fcc Pd was studied in r2SCAN, where its elastic stiffness constant C44 equals 64.81 GPa. In the lab, it shows a C44 of 71.2 GPa (0 K, low-temperature limit). Bi2SbTe3 in P3m1 was studied in LDA, where its elastic stiffness constant C44 equals 38.61 GPa. rock-salt HfN was studied in PBE, where its elastic stiffness constant C44 equals 126.6 GPa, its ν_H equals 0.249, its isotropic aggregate V_P equals 5.943 km/s, its polycrystalline transverse sound velocity equals 3.435 km/s and its Debye temperature (elastic) equals 501.8 K. Experiment gives HfN (Fm-3m) a C44 of 150 GPa (295 K, neutron scattering), a Poisson's ratio of 0.28 (sound velocity) and a Debye temperature of 421 K (B1, calorimetric, computed per mole of metal atoms, not per mole of all atoms, low-temperature specific heat). Au2AgSn in P-6m2 was studied in SevenNet-l3i5 (machine-learned potential), where its elastic stiffness constant C44 equals 19.01 GPa and its ν_H equals 0.452. Within EAM (force field), Ti2AgCu3 in P3m1 is found to have an elastic stiffness constant C44 of 33.77 GPa and a ν_H of 0.361. Within PET-OMat-S (machine-learned potential), NiPd in P4/nmm is found to have an elastic stiffness constant C44 of 102.6 GPa, a ν_H of 0.339, an isotropic aggregate V_P of 5.032 km/s, a polycrystalline transverse sound velocity of 2.482 km/s and a Debye temperature (elastic) of 351.9 K. Within PBEsol, ZrCd3 in Pm-3m is found to have an elastic stiffness constant C44 of 58.82 GPa, a ν_H of 0.324, an isotropic aggregate V_P of 4.013 km/s, a polycrystalline transverse sound velocity of 2.050 km/s and a Debye temperature (elastic) of 249.9 K. Ta2Ga3 in P4/m was studied in PET-OMat-S (machine-learned potential), where its elastic stiffness constant C44 equals 67.84 GPa. Ti2NbRu3 in P4/mmm was studied in PET-OMAD-S (machine-learned potential), where its elastic stiffness constant C44 equals 84.70 GPa, its ν_H equals 0.324, its isotropic aggregate V_P equals 5.963 km/s, its polycrystalline transverse sound velocity equals 3.043 km/s and its Debye temperature (elastic) equals 415.8 K. Within PET-OMat-S (machine-learned potential), MgY4ScRu2 in R-3m is found to have an elastic stiffness constant C44 of 11.50 GPa, a ν_H of 0.421, an isotropic aggregate V_P of 3.839 km/s, a polycrystalline transverse sound velocity of 1.414 km/s and a Debye temperature (elastic) of 168.5 K. Within SevenNet-0 (machine-learned potential), ScIn2AlO6 in R3 is found to have an elastic stiffness constant C44 of 66.77 GPa, a ν_H of 0.312, an isotropic aggregate V_P of 6.734 km/s, a polycrystalline transverse sound velocity of 3.518 km/s and a Debye temperature (elastic) of 517.2 K. ScLuO3 in R-3c was studied in MACE-MPA-0 (machine-learned potential), where its elastic stiffness constant C44 equals 59.17 GPa. Within MACE-MPA-0 (machine-learned potential), ordered W0.375Mo0.625N in P-6m2 is found to have an elastic stiffness constant C44 of 205.6 GPa, a ν_H of 0.290, an isotropic aggregate V_P of 7.873 km/s, a polycrystalline transverse sound velocity of 4.282 km/s and a Debye temperature (elastic) of 661.8 K. ordered In0.5Ga0.5As in P3m1 was studied in PBEsol (remark: doubtful), where its elastic stiffness constant C44 equals 26.20 GPa, its ν_H equals 0.285, its Vickers hardness (empirical model) equals 4.558 GPa, its isotropic aggregate V_P equals 4.291 km/s, its polycrystalline transverse sound velocity equals 2.352 km/s and its Debye temperature (elastic) equals 265.5 K. La2ScInO6 in P4/mmm was studied in MACE-MPA-0 (machine-learned potential), where its elastic stiffness constant C44 equals 55.03 GPa, its ν_H equals 0.293, its isotropic aggregate V_P equals 6.361 km/s, its polycrystalline transverse sound velocity equals 3.442 km/s and its Debye temperature (elastic) equals 474.3 K. hcp Pb in P63/mmc was studied in PET-OMat-S (machine-learned potential), where its elastic stiffness constant C44 equals 5.07 GPa, its ν_H equals 0.422, its isotropic aggregate V_P equals 2.144 km/s, its polycrystalline transverse sound velocity equals 0.788 km/s and its Debye temperature (elastic) equals 83.50 K. Measurements on Pb (Fm-3m) find a Poisson's ratio of 0.45 (approximate) and a transverse speed of sound of 690 m/s (298 K, rolled). Measurements on Pb (phase not stated) find a longitudinal speed of sound of 2.16 km/s (bulk (plate) velocity, annealed) and a Debye temperature of 88 K (14 to 573 K, calorimetric, heat capacity Debye fit). Within PET-OMat-S (machine-learned potential), ScYN2 in P4/mmm is found to have an elastic stiffness constant C44 of 135.2 GPa. In2PAs in P-4m2 was studied in GFN1-xTB (tight binding), where its elastic stiffness constant C44 equals 22.44 GPa, its ν_H equals 0.365, its Vickers hardness (empirical model) equals 2.705 GPa, its isotropic aggregate V_P equals 4.057 km/s, its polycrystalline transverse sound velocity equals 1.872 km/s and its Debye temperature (elastic) equals 208.7 K. Within MACE-MPA-0 (machine-learned potential), MoB2 in P63/mmc is found to have an elastic stiffness constant C44 of 164.4 GPa, a ν_H of 0.210, an isotropic aggregate V_P of 7.364 km/s, a polycrystalline transverse sound velocity of 4.460 km/s and a Debye temperature (elastic) of 699.9 K. In experiments on MoB2 (phase not stated), the Debye temperature is 534 K (calorimetric, low temperature, acoustic modes only convention, low-temperature heat capacity). MgAlSi in P4/nmm was studied in SevenNet-l3i5 (machine-learned potential), where its elastic stiffness constant C44 equals 2.29 GPa and its ν_H equals 0.454. Zn2SnGeO6 in R3 was studied in rigid-ion Morse (force field), where its elastic stiffness constant C44 equals 105.8 GPa, its ν_H equals 0.279, its isotropic aggregate V_P equals 7.229 km/s, its polycrystalline transverse sound velocity equals 4.003 km/s and its Debye temperature (elastic) equals 611.9 K. Within PET-OMat-S (machine-learned potential), Ir3Ni2Si10 in I4/mmm is found to have an elastic stiffness constant C44 of 46.81 GPa, a ν_H of 0.393, an isotropic aggregate V_P of 5.408 km/s, a polycrystalline transverse sound velocity of 2.271 km/s and a Debye temperature (elastic) of 312.2 K. Zn5SSe2Te2 in R3m was studied in Stillinger-Weber (force field), where its elastic stiffness constant C44 equals 29.04 GPa. Within PET-OMat-S (machine-learned potential), FePtSi4 in R-3m is found to have an elastic stiffness constant C44 of 55.97 GPa. Within PET-MAD-S 1.6 (machine-learned potential), Sr2Ag2AsPb in P-6m2 is found to have an elastic stiffness constant C44 of 24.55 GPa, a ν_H of 0.277, an isotropic aggregate V_P of 3.347 km/s, a polycrystalline transverse sound velocity of 1.859 km/s and a Debye temperature (elastic) of 203.9 K. Sc2RuFeO6 in R3 was studied in PET-OMat-S (machine-learned potential), where its elastic stiffness constant C44 equals 57.23 GPa, its ν_H equals 0.355, its isotropic aggregate V_P equals 7.098 km/s, its polycrystalline transverse sound velocity equals 3.361 km/s and its Debye temperature (elastic) equals 501.7 K. Within AM05, PbCd2SSe2 in P-3m1 is found to have an elastic stiffness constant C44 of 31.90 GPa, a ν_H of 0.317, an isotropic aggregate V_P of 3.713 km/s, a polycrystalline transverse sound velocity of 1.921 km/s and a Debye temperature (elastic) of 223.7 K. TaSiC2 in R3m was studied in PET-OMAD-S (machine-learned potential), where its elastic stiffness constant C44 equals 55.85 GPa, its ν_H equals 0.312, its isotropic aggregate V_P equals 6.379 km/s, its polycrystalline transverse sound velocity equals 3.337 km/s and its Debye temperature (elastic) equals 482.9 K. Within PET-OMat-S (machine-learned potential), AgCrS2 in R3m is found to have an elastic stiffness constant C44 of 19.58 GPa, a ν_H of 0.331, an isotropic aggregate V_P of 4.699 km/s, a polycrystalline transverse sound velocity of 2.360 km/s and a Debye temperature (elastic) of 297.9 K. Within PBE, fcc Cu is found to have an elastic stiffness constant C44 of 90.44 GPa, a ν_H of 0.328, an isotropic aggregate V_P of 5.095 km/s, a polycrystalline transverse sound velocity of 2.579 km/s and a Debye temperature (elastic) of 377.2 K. When it is measured, the C44 is 75.4 GPa (cubic, single crystal, 298 K), the Poisson's ratio is 0.343 (A1 (fcc)), the longitudinal speed of sound is 4660 m/s (ultrasonic), the transverse speed of sound is 2325 m/s (298 K, annealed) and the Debye temperature is 343 K (fcc). spinel CdAl2Se4 (lattice parameters set to CdCr2Se4 values) was studied in PBE, where its elastic stiffness constant C44 equals 43.15 GPa, its ν_H equals 0.337, its isotropic aggregate V_P equals 4.618 km/s, its polycrystalline transverse sound velocity equals 2.291 km/s and its Debye temperature (elastic) equals 269.6 K. Within r2SCAN, TaPbS2 in P63/mmc is found to have an elastic stiffness constant C44 of 7.65 GPa and a ν_H of 0.334.